[LDA] HgCd2Te3 (110) surface (space group Cmc21), 13.8 Å thick layer: electron affinity χ = 4.54 eV
[HSE06] ordered Mg0.25Zn0.75O (space group P21/m), neutral point defect V_{O} (next to 2 Mg and 4 Zn), supercell size: 32 atoms: calculated maximum gap around the Fermi energy = 2.001 eV, calculated gap between the highest occupied and lowest unoccupied levels = 2.001 eV; vs measured: Mg0.25Zn0.75O (alloy, P63mc): band gap = 3.83 eV (film, optical absorption)
[PET-OMat-S (machine-learned potential)] SnPbLi2S2Se2 (space group P2) (remark: doubtful: it relaxed to a cell whose proportions differ from the given one's by over 8%): mean atomic volume = 24.7 Å³ per atom
[HSE06] Ti5SiO12 (space group P1): calculated band gap = 5.14 eV
[BEEF-vdW] SnRh4Y2Mg2Si3 (space group Cm) (remark: doubtful: it includes the strain energy of another functional's geometry): enthalpy of mixing ΔH_mix from the P-3m1 end members MgYRh2Sn2 and MgYRh2Si2 = 5.871 meV per atom
[SevenNet-l3i5 (machine-learned potential)] Pt2Ir4Mo5W (space group Pmm2), neutral point defect Pt_{Mo} (site 3 of 5), supercell size: 48 atoms, reference: pure elements: defect formation enthalpy ΔHf = -0.26 eV
[r2SCAN] In2BAs3 (space group P3m1): a = 4.027 Å, cell length c = 20.09 Å
[r2SCAN] GaIr4Y4 (space group C2/m), neutral point defect Ga_{Ir} (9-fold site), supercell size: 27 atoms: density of states within about 0.4 eV of the Fermi energy = 0.597 states/eV per atom
[N12] SnRhLa (10-10) surface (space group P-62m), 19.3 Å thick layer: density of states within about 0.2 eV of the Fermi energy = 0.739 states/eV per atom
[HSE06] Cu3AsS4 (space group P-43m), point defect Mn_{Cu}, 1 out of 12: total magnetization of the cell = 4.948 μB, maximum site-projected spin moment = 4.341 μB
[rev-vdW-DF2] TiPt4S3Se7 (space group P3m1), I substituting for S (site 1 of 3), 1 in 9: density of states within about 0.4 eV of the Fermi energy = 0.298 states/eV per atom
[PBEsol] AuCuO2 (space group I4122): density of states within about 0.4 eV of the Fermi energy = 0.474 states/eV per atom
[PBEsol] CrRhPtPd (space group Pm), neutral Pd-on-Pt antisite, 32-atom cell: density of states within about 0.4 eV of the Fermi energy = 0.981 states/eV per atom, total magnetization of the cell = 0.000 μB, maximum site-projected spin moment = 1.556 μB
[mBEEF] SnAuYCa (110) surface (space group F-43m), 7.8 Å thick layer (remark: doubtful): density of states within about 0.2 eV of the Fermi energy = 0.366 states/eV per atom
[PBEsol] Ni6RhW (100) surface (space group I4/mmm), 3.6 Å thick layer: calculated band gap = 0.00 eV
[r2SCAN] Sn2Ti2ZrSe10 (space group C2/m), isolated sheet, 1 layer thick: electron affinity χ = 5.42 eV
[HISS] V6PdPtSi2Ge2 (space group Pm) (remark: doubtful: it includes the strain energy of another functional's geometry): enthalpy of mixing ΔH_mix from the Pm end members PtPdV6Si4 and PtPdV6Ge4 = 3.508 meV per atom
[BEEF-vdW] Ga8RhSc2 (space group Cmmm), point defect Hf_{Sc}, 1 out of 6 (remark: doubtful: it includes the strain energy of another functional's geometry): substitution energy = 0.61 eV
[PBEsol] alpha″-Fe8N: magnetic moment per atom = 2.03 μB per atom; vs measured: saturation moment per atom = 2.7 μB (apparent average per Fe atom)
[GAM] Al5GaAs5Sb (space group P3m1), neutral point defect Al_{Ga}, supercell size: 48 atoms, reference: pure elements: defect formation enthalpy ΔHf = 0.96 eV
[r2SCAN+rVV10] VNb3O10 (space group Pm): electron band mass = 2.13 m_e
[r2SCAN+rVV10] Sr2CoWO6 (space group P21/c), V substituting for W, 1 in 4: total magnetization of the cell = 13 μB, maximum site-projected spin moment = 2.850 μB
[PET-OMAD-S (machine-learned potential)] Zr4N4TeSe (space group C2/m): modulus of rigidity (Hill average) = 70.87 GPa, Young's modulus E in the Hill approximation = 183.0 GPa, highest Gamma-point phonon wavenumber of the calculated cell = 649.7 cm^-1, enthalpy of mixing ΔH_mix from the P63/mmc end members Zr2N2Se and Zr2N2Te = 15.40 meV per atom, ν_VRH = 0.291, isotropic aggregate VP = 6.011 km/s
[r2SCAN] Bi2CdSrK2 (space group P-4m2): mass per unit volume = 4.979 g/cm3, average distance from each atom to its closest neighbor = 3.374 Å, mean interatomic distance between strontium and its 4 nearest neighbouring atoms = 3.227 Å, mean interatomic distance between cadmium and its 4 nearest neighbouring atoms = 3.227 Å
[r2SCAN] ordered CdS0.5Te0.5 (010) surface (space group Pmc21), 22.5 Å thick layer: ionization energy = 5.45 eV
[r2SCAN] Mo8W3 (space group C2/m), point defect Ta_{Mo} (site 4 of 4), 1 out of 24: density of states within about 0.4 eV of the Fermi energy = 0.520 states/eV per atom
[MS-PBEl] Zn2Rh2Mg (space group P4/mbm): density of states within about 0.2 eV of the Fermi energy = 0.343 states/eV per atom
[LDA] SnFe3 (space group P63/mmc), point defect Pt_{Fe}, 1 out of 18: density of states within about 0.4 eV of the Fermi energy = 0.970 states/eV per atom, near-EF spin polarization = -36.22 %, total magnetization of the cell = 36.14 μB, maximum site-projected spin moment = 2.148 μB
[HISS] AgLaF4 (101) surface (space group P4/mmm), 9.9 Å thick layer: electron affinity χ = 2.39 eV
[LDA] Al5Ga2InN8 (space group P-4m2), neutral point defect V_{N} (next to 2 Al, 1 Ga and 1 In), supercell size: 32 atoms: total magnetization of the cell = 0.926 μB, maximum site-projected spin moment = 0.223 μB
[HSE06] AlZn3Ca (space group I4mm): calculated band gap = 0.00 eV
[TASK] Cr5Fe3 (space group Cmmm): magnetic moment per atom = 0.91 μB per atom